Simulation summary

orthorhombic K2CuVS4 (potassium copper vanadium sulfide) (space group Fddd, No. 70)
functional: DFT (r2SCAN)
volume: 24.9 Å³/atom

trigonal MgZn2As2 (magnesium zinc arsenide) (space group P-3m1, No. 164)
functional: hybrid DFT (HSE06)
volume: 19.2 Å³/atom

monoclinic Ag2Mo2O7 (space group P21/c, No. 14)
functional: DFT (r2SCAN)
volume: 13.5 Å³/atom
measured: Ag2Mo2O7 (P-1): volume = 13.36 Å³/atom (diffraction)

monoclinic RbHClF (space group Cm, No. 8)
functional: DFT (r2SCAN)
volume: 23.5 Å³/atom

trigonal ordered AgTe1.5S0.5 (space group P-3m1, No. 164)
functional: r2SCAN+rVV10
volume: 24.3 Å³/atom

orthorhombic Be2As2Te (space group P2221, No. 17)
functional: DFT (r2SCAN)
volume: 21.4 Å³/atom

monoclinic LiGe2O3(OH)3 (space group Cm, No. 8)
functional: DFT (r2SCAN)
volume: 8.3 Å³/atom

Rb2ZnO2 (space group Cmcm)
functional: r2SCAN+rVV10
volume: 20.9 Å³/atom
measured: Rb2ZnO2 (P21/c): volume = 21.15 Å³/atom (diffraction)